Benchmark for C7H4O2ClF (P-1)

Volume: expt.: 11.02 Å³/atom (100 K, diffraction) | calculated: r2SCAN+rVV10 10.52 Å³/atom